Compound, Symmetry, Case, Method, Remark, Result, measured
Sc2MnCuGa4, "Amm2, #38", -, r2SCAN, doubtful: it includes the strain energy of another functional's geometry, energy of formation -0.48 eV/atom, -
GdCoGe3, "I4mm, #107", -, PBEsol+DMFT, -, largest lasting moment of a d shell in the paramagnet 0.075 μB; largest instantaneous moment of a d shell 1.343 μB; mass enhancement of the quasiparticles 1.106, -
thortveitite-type Sc2Ge2O7, "C2/m, #12", -, HSE06, -, shortest distance from Sc to its first shell of neighbours 2.079 Å; longest distance from Sc to its first shell of neighbours 2.186 Å, -
GdNbSe4, "C2/c, #15", -, MS-B86bl, -, net moment 1.17 μB/atom, -
CuSiF6, P-1, -, PBEsol+DMFT, -, largest lasting moment of a d shell in the paramagnet 0.970 μB; largest instantaneous moment of a d shell 0.985 μB, -
LaAuO3, "Ama2, #40", on the lattice of LaCuO3, HSE06, -, theoretical smallest direct gap 3.673 eV, -
MnHfF6, Fm-3m, spins parallel, HSE06, -, largest spin moment on one atom 4.667 μB, -
Ta2TiSiC4, "P3m1, #156", P3m1 order with 30% unlike pairs, MACE-MPA-0 (machine-learned potential), -, volume 13.0 Å³/atom, -
Cs2HfClBr5, "I4mm, #107", -, PET-MAD-S 1.6 (machine-learned potential), -, bulk modulus 12 GPa, -
Mo4AuGeC2, P-6m2, -, MS-B86bl, -, energy of formation -0.02 eV/atom, -
Au3NbSeTe3, "R3m, #160", -, r2SCAN, -, theoretical band gap 1.13 eV, -
CoNi, "Pm-3m, #221", -, RPA@PBEsol, doubtful: it includes the strain energy of another functional's geometry, energy of formation 0.12 eV/atom, -
Li2TlCl5, "I4mm, #107", -, PET-OMAD-S (machine-learned potential), -, volume 37.4 Å³/atom, -
BeCdHgTe3, "P3m1, #156", -, r2SCAN, -, bulk modulus 44 GPa, -
Al5P4As, "R-3m, #166", -, LDA, -, energy of formation -0.38 eV/atom, -
Cr2Fe, "Cmcm, #63", -, PBEsol, -, density of states within about 0.2 eV of the Fermi level 1.047 states/eV per atom; spin polarisation near the Fermi level 27.63 %; largest spin moment on one atom 1.771 μB; energy relative to the Fmmm structure 45.29 meV/atom, -
B2PAs, I-42d, -, r2SCAN, -, shear modulus (Hill average) 155.4 GPa; Young's modulus (Hill average) 350.2 GPa; elastic constant C11 326.2 GPa; elastic constant C12 70.70 GPa; elastic constant C13 72.09 GPa, -
Pb2Hg2STe3, P3m1, -, r2SCAN, -, energy of formation -0.22 eV/atom, -
CoPt3, "Pm-3m, #221", -1% uniaxial strain along [001], WC, -, theoretical band gap 0.00 eV, -
AgAlHBr3, P1, -, r2SCAN, -, hole mass (harmonic mean over directions) 1.597 m_e, -
Ti2TaMoSe8, "Cm, #8", -, PBEsol+DMFT, -, largest lasting moment of a d shell in the paramagnet 0.362 μB; largest instantaneous moment of a d shell 1.811 μB; mass enhancement of the quasiparticles 1.157, -
C28H12F4N4O2S2, P-1, at 1 GPa, rVV10, without LO-TO splitting, top optical phonon 3138 cm-1, -
MgSiO3 post-perovskite, -, -1% biaxial strain in the (001) plane, PET-OMAD-S (machine-learned potential), -, volume 8.1 Å³/atom, unstrained MgSiO3 (Pbca): volume = 10.41 Å³/atom (diffraction)
Fe3CoPtNi7, "Pmmm, #47", "+1% biaxial strain in the (001) plane, other dimensions held", HSE12s, -, density of states within about 0.4 eV of the Fermi level 0.237 states/eV per atom; spin polarisation near the Fermi level -25.51 %; largest spin moment on one atom 3.549 μB, -
Sr2ScNbO6, "Fm-3m, #225", -, DD-PBE0, -, theoretical band gap 4.63 eV, -
Mg3WN4, "C2/m, #12", -0.5% biaxial strain in the (001) plane, HSE06, -, "theoretical smallest direct gap 3.679 eV; hole mass (harmonic mean over directions) 0.767 m_e; energy relative to the unstrained cell 0.311 meV/atom; mean in-plane stress, positive in tension -0.676 GPa", -
HfPdFeGa, "I-4m2, #119", +2.4% shear strain between [001] and [110], r2SCAN, -, density of states within about 0.4 eV of the Fermi level 0.586 states/eV per atom; largest spin moment on one atom 2.045 μB; energy relative to the unstrained cell 2.073 meV/atom; shear stress 1.846 GPa, -
Fe5PtPd4, "Cmmm, #65", -, MACE-MPA-0 (machine-learned potential), -, volume 14.0 Å³/atom, -
delafossite PdCoO2, -, +1.2% shear strain between [1-100] and [0001], MACE-MPA-0 (machine-learned potential), -, energy relative to the unstrained cell 0.087 meV/atom; shear stress 0.215 GPa, -
V7AlN2, Fm-3m, -, HSE06, -, theoretical band gap 0.00 eV, -
TiCr2NbO8, "C222, #21", at 6 GPa, v2-sregTM, -, theoretical band gap 0.00 eV, -
HfScIr2, "Fm-3m, #225", -, HSE03, -, volume 17.0 Å³/atom, -